[SevenNet-0 (machine-learned potential)] Pd3Au (#139), at 8 GPa: V/N = 15 A^3/atom
[HSE06] PbZn4SeTe4 (I4/mmm): V/N = 25 A^3/atom
[PBEsol] Zn9Al2Ga (#2): V/N = 15 A^3/atom
[r2SCAN] Zr3MnO (Pm-3m), -2% uniaxial strain along [110]: V/N = 17 A^3/atom
[PET-OMat-S (machine-learned potential)] Zr3NiIn2 (#164): V/N = 21 A^3/atom
[BEEF-vdW] NiPt5Cu4Ga2 (C2/m): V/N = 14 A^3/atom
[r2SCAN] AuGa (P63/mmc): V/N = 19 A^3/atom; vs expt.: AuGa (Pnma): volume = 17.14 Å³/atom (diffraction)
[PBEsol] PbCd3S4 (#8): V/N = 25 A^3/atom